{"compound": "Bi12O20Si", "space_group": "I23, #197", "method": "r²SCAN", "theoretical Eg (direct) [eV]": 3.21}
{"compound": "In2Te3", "space_group": "Imm2, #44", "method": "r²SCAN", "mean atomic volume [Å³/atom]": 37.4, "measured": "In2Te3 (F-43m): volume 35.18 Å³/atom (diffraction)"}
{"compound": "NaNO2", "space_group": "Imm2", "method": "rev-vdW-DF2", "G_iso [GPa]": 12.1, "aggregate Young's modulus [GPa]": 31.6, "polycrystalline Poisson's ratio ν": 0.311, "elastic stiffness c11 [GPa]": 34.2, "elastic stiffness c12 [GPa]": 21.8, "elastic stiffness c13 [GPa]": 10.7}
{"compound": "Be3Al2Si6O18", "space_group": "P6/mcc", "method": "MS2", "G_iso [GPa]": 77.5, "aggregate Young's modulus [GPa]": 204, "polycrystalline Poisson's ratio ν": 0.316, "elastic stiffness c11 [GPa]": 309, "elastic stiffness c12 [GPa]": 132, "elastic stiffness c13 [GPa]": 124, "measured": "shear modulus 78.8 GPa (beryl, single crystal, 298 K), Poisson's ratio 0.309 (beryl, single crystal, 298 K, sample of density 2.698 g/cm3, Hill average from single-crystal elastic constants, ultrasonic pulse), C11 308.5 GPa (hexagonal, single crystal, 298 K), C12 128.9 GPa (hexagonal, single crystal, 298 K), C13 118.5 GPa (hexagonal, single crystal, 298 K)"}
{"compound": "alpha-MnO4S", "method": "r2SCAN+U", "Mn spin moment [μ_B]": 4.25, "measured": "ordered moment 4.8 μB (for Mn, 4.2 K, neutron powder diffraction)"}
{"compound": "rhombohedral Sb2Te3", "space_group": "R-3m, #166", "method": "r2SCAN+D4, Reuss's bound, as under hydrostatic pressure", "bulk modulus [GPa]": 25, "measured": "bulk modulus 36.1 GPa (alpha, rhombohedral, powder, equation of state from earlier experiments)"}
{"compound": "gamma-CsI3Pb", "method": "PBE0", "theoretical Eg (direct) [eV]": 2.96}
{"compound": "orthorhombic SiS2", "space_group": "Ibam", "method": "GGA-PBEsol", "lattice constant a [angstrom]": 5.998, "length of lattice vector b [angstrom]": 9.434, "unit-cell edge length c [angstrom]": 5.547, "measured": "a = 5.564 Å (structure determination, on the paper's own axes)"}
{"compound": "chromite (Cr2FeO4)", "method": "vdW-DF-cx", "elastic stiffness c33 [GPa]": 250, "elastic stiffness c44 [GPa]": 68.5, "elastic stiffness c66 [GPa]": 68.5, "measured": "C44 116.7 GPa (chromite, single crystal, 298 K)"}
{"compound": "rutile F2Mn", "space_group": "P42/mnm, #136", "system": "structure from r2SCAN with a Hubbard U correction", "method": "r2SCAN0", "theoretical band gap Eg [eV]": 6.08, "measured": "band gap 9.0 eV (rutile)"}
{"compound": "AgSbO3", "space_group": "Fd-3m", "method": "GGA-PBEsol", "lattice constant a [angstrom]": 10.295, "measured": "a = 10.25 Å"}
{"compound": "AlClO", "space_group": "Pmmn, #59", "method": "optB86b-vdW", "lattice constant a [angstrom]": 3.158, "length of lattice vector b [angstrom]": 3.638, "unit-cell edge length c [angstrom]": 7.819, "measured": "a = 3.61, b = 3.62, c = 7.67 Å (diffraction, on the paper's own axes)"}
{"compound": "L10 HgPt", "method": "HSE", "lattice constant a [angstrom]": 3.000, "unit-cell edge length c [angstrom]": 3.894, "measured": "a = 2.971, c = 3.825 Å (diffraction)"}
{"compound": "KNb3O8", "space_group": "Cmcm, #63", "method": "HSE06+D3", "remark": "the highest of several in any direction", "LO(Γ) frequency [cm-1]": 1045}
{"compound": "B6Eu", "space_group": "Pm-3m, #221", "method": "DFT-LDA", "lattice constant a [angstrom]": 4.089, "measured": "a = 4.179 Å (polycrystal)"}
{"compound": "1T-Se2Ti", "method": "PBE+D3", "bulk modulus [GPa]": 44}